DFT results

[LDA] Sb2Ga2STe5 (Cm) (remark: doubtful: it includes the strain energy of another functional's geometry): enthalpy of formation = -0.1 eV/atom
[HSE06] orthorhombic AuCs₂P (Cmcm): crystallographic density D_x = 5.745 g/cm3, nearest-neighbor distance averaged over all atoms = 3.027 Å, lattice parameter a = 10.97 Å, b-axis lattice constant = 7.697 Å, cell parameter along the c axis = 6.762 Å, average P-site bond length (2 nearest neighbors) = 2.401 Å
[mTASK] cubic antiperovskite Ca3GeO (Pm-3m): calculated lowest direct bandgap = 0.841 eV [measured: Ca3GeO (Imma): optical gap = 0.8 eV (from a Tauc plot for a direct gap, at room temperature, by diffuse reflectance, on a pressed powder)]
[SCAN] hexagonal Ti₂Sb (P6₃/mmc): electronic density of states near the Fermi level (within about 0.2 eV) = 1.192 states/eV per atom
[PBEsol] hexagonal PtMgO₃ (P6₃22) (remark: doubtful): CBM effective mass = 1.30 m0
[OFR2] hexagonal Al₃CuNi₂Y₃ (P6̄2m): calculated bandgap = 0.0 eV
[HSE06+D3] orthorhombic CO₂ (Pbcn): calculated lowest direct bandgap = 8.334 eV, harmonic average of the effective mass of holes over crystal directions = 3.485 m0
[LDA] triclinic C₁₁H₂₄Cl₆Al₂Te₂ (P1̄) (remark: doubtful: it includes the strain energy of another functional's geometry): enthalpy of formation = -0.4 eV/atom
[SevenNet-0 (machine-learned potential)] cubic AlFe₂Mn (F4̄3m) (remark: not the ground state): incompressibility = 111 GPa
[WC] Ni6SiSb (P4/mmm): electronic density of states near the Fermi level (within about 0.2 eV) = 0.530 states/eV per atom
[PBEsol] monoclinic WZnO₄ (P2/c): CBM effective mass = 1.37 m0
[LDA] tetragonal PdCu₅ (P4/mmm): electronic density of states near the Fermi level (within about 0.2 eV) = 0.331 states/eV per atom
[PBEsol] orthorhombic Bi₄La₅As (Immm): calculated bandgap = 0.0 eV
[PBEsol] Be4OsGe (F-43m): electronic density of states near the Fermi level (within about 0.2 eV) = 0.187 states/eV per atom, Hill shear modulus = 83.79 GPa, Young's modulus (Voigt–Reuss–Hill average) = 218.8 GPa, c11 = 392.5 GPa, c12 = 84.85 GPa, c44 = 54.42 GPa
[rVV10] C4Br4S3 (P-1): volume = 22 Å^3/atom
[r²SCAN] rhombohedral Al₁₂NiCu (R3̄): lattice parameter a = 7.310 Å, cell parameter along the c axis = 13.58 Å, crystallographic density D_x = 3.536 g/cm3, nearest-neighbor distance averaged over all atoms = 2.697 Å, smallest first-neighbour distance of copper = 2.754 Å, first-shell Cu bond distance (max.) = 2.778 Å
[HSE06] FeRhPd2 (P4/mmm): calculated bandgap = 0.0 eV
[r²SCAN] tetragonal Ga₆IrCa (P4/mmm): electronic density of states near the Fermi level (within about 0.2 eV) = 0.320 states/eV per atom
[r²SCAN] hexagonal Co₃Mn₂Si (P6₃/mmc): volume = 12 Å^3/atom
[PBEsol+U] tetragonal TaNiF₆ (P4/mmm), P4/mmm order with 67% unlike pairs (remark: doubtful): volume = 16 Å^3/atom
[r²SCAN] rhombohedral TaNi₂MgO₆ (R3): enthalpy of formation = -2.2 eV/atom
[r²SCAN] cubic WYF₆ (Fm3̄m): volume = 19 Å^3/atom
[rev-vdW-DF2] orthorhombic NiPt₂Ta (Pmmn): enthalpy of formation = -0.7 eV/atom
[EAM (force field)] tetragonal Pd₅Co₄ (I4/mmm) (remark: without LO-TO splitting): highest optical phonon frequency at Γ = 240 1/cm